Computed values

| crystal | space group | case | functional | remark | 300 K lattice-scattering resistivity in the basal plane [uOhm cm] | 300 K lattice-scattering resistivity along c [uOhm cm] | e-ph coupling constant | electron mean free path (EMFP) at room temperature [nm] | experiment |
|---|---|---|---|---|---|---|---|---|---|
| GaAu₂Ti₃ | #123 | lattice fixed to that of Ti₃Pt₂Ga | DFT-PBEsol | - | 15.69 | 41.74 | 0.449 | 4.720 | - |
| NbTiCN | #164 | lattice fixed to that of TiMoCN | DFT-PBEsol | - | 35.15 | 53.23 | 0.401 | 4.644 | - |
| Ba2NiAgAs2 | P-6m2 | - | DFT (r2SCAN) | doubtful | 26.32 | 7144 | 0.436 | 10.98 | - |
| Sc2TeS | R-3m | - | DFT (r2SCAN) | - | 51.28 | 257.9 | 0.341 | 6.984 | - |
| Ag2AuCu | P4/mmm | - | DFT (r2SCAN) | - | 2.804 | 3.250 | 0.192 | 30.82 | - |
| Mo6RuAlC4 | P-6m2 | on the lattice of Ti6RuAlC4 | DFT-PBEsol | doubtful | 68.70 | 302.1 | 1.396 | 1.233 | - |
| metallic silver | #166 | - | DFT (r2SCAN) | - | 2.048 | 1.974 | 0.156 | 43.92 | Ag (Fm-3m): resistivity = 1.6 μΩ cm (300 K), electron–phonon coupling constant = 0.13 (recommended thermodynamic lambda); Ag (fcc, Fm-3m): resistivity = 1.61 μΩ cm (298 K) |
| Zn₄AgAu₂ | #166 | lattice fixed to that of Au₂CuZn₄ | DFT (r2SCAN) | - | 6.552 | 11.61 | 0.379 | 15.55 | - |
| AlHf₄C₂As | #187 | - | DFT (r2SCAN) | - | 21.20 | 88.90 | 0.503 | 5.359 | - |
| Mo₂Ti₃ | #166 | - | DFT (r2SCAN) | - | 70.07 | 39.47 | 0.815 | 2.010 | - |
| ordered LaCuSb₀.₅P₀.₅ | #187 | lattice fixed to that of La₂Pt₂SbP | DFT (r2SCAN) | doubtful | 141.8 | 311.9 | 1.278 | 0.969 | - |
| Zr₃N | #182 | - | DFT (r2SCAN) | - | 64.38 | 43.68 | 0.228 | 7.163 | - |
| Zn₄CuNi₂ | #139 | - | DFT (r2SCAN) | - | 8.468 | 16.72 | 0.287 | 11.50 | - |
| ordered Zr₀.₇₅Hf₀.₂₅Zn | #123 | - | DFT (r2SCAN) | doubtful | 28.43 | 37.94 | 0.095 | 18.69 | - |
| CaF2-type cobalt disilicide | - | [111] axis strained uniaxially by -1% | DFT (r2SCAN) | - | 8.879 | 8.830 | 0.387 | 11.19 | unstrained CoSi2 (fluorite, Fm-3m): resistivity = 15 μΩ cm (298 K, approximate) |
| PdMo₂Hf₃ | #123 | - | DFT (r2SCAN) | - | 24.64 | 44.51 | 0.685 | 3.784 | - |
| Y3PdNiCuAl3 | P-6 | - | DFT (r2SCAN) | - | 39.35 | 25.28 | 0.388 | 5.013 | - |
| V₆CN₂ | #149 | lattice fixed to that of Ta₆CN₂ | DFT-PBEsol | - | 135.9 | 65.54 | 0.607 | 1.753 | - |
| indium metal | #166 | - | DFT-PBEsol | doubtful | 12.94 | 10.48 | 1.171 | 6.750 | In (I4/mmm): resistivity = 8.33 μΩ cm (in the basal plane, 298 K), electron–phonon coupling constant = 0.805 (tunnelling); In (tetragonal, I4/mmm): resistivity = 8 μΩ cm (single crystal, along c, 298 K) |
| Mo₂W | #129 | lattice fixed to that of TaMo₂ | DFT-PBEsol | - | 6.823 | 7.460 | 0.400 | 11.61 | - |
| Ti6SiSn2 | P-62m | - | DFT (r2SCAN) | - | 109.4 | 17.54 | 0.187 | 7.026 | - |
| ordered Zr₀.₅Hf₀.₅N | #166 | lattice fixed to that of YHfN₂ | DFT-PBEsol | - | 19.28 | 23.66 | 0.846 | 4.124 | - |
| W5Ti3 | P-4m2 | - | DFT (r2SCAN) | - | 89.30 | 143.2 | 1.041 | 1.605 | - |
| Ru₂BaAsP | #107 | - | DFT (r2SCAN) | - | 23.00 | 39.78 | 0.243 | 9.756 | - |
| Ca2PtAu3 | R-3m | on the lattice of Ca2PtNi3 | DFT-PBEsol | - | 13.61 | 18.95 | 0.276 | 9.140 | - |
| La₄P₃Se | #139 | - | DFT (r2SCAN) | - | 22.98 | 26.49 | 0.192 | 12.96 | - |
| WTa₂TiN₄ | #156 | - | DFT (r2SCAN) | doubtful | 45.45 | 297.5 | 0.209 | 7.506 | - |
| La₃Sb₂S | #164 | - | DFT (r2SCAN) | - | 41.60 | 66.74 | 0.291 | 7.013 | - |
| PdPt | #141 | - | DFT (r2SCAN) | - | 14.43 | 21.45 | 0.533 | 4.694 | - |
| CuAgV₃ | #107 | - | DFT (r2SCAN) | - | 43.33 | 56.07 | 0.601 | 2.731 | - |
| Al₃CuHf₃Si₂ | #189 | - | DFT (r2SCAN) | doubtful | 61.00 | 63.89 | 0.165 | 10.81 | - |
| Ni3Sn | I4/mmm | - | DFT (r2SCAN) | - | 9.577 | 4.780 | 0.146 | 13.68 | Ni3Sn (P63/mmc): resistivity = 6.5 μΩ cm (single crystal, 300 K, resistivity with current along c) |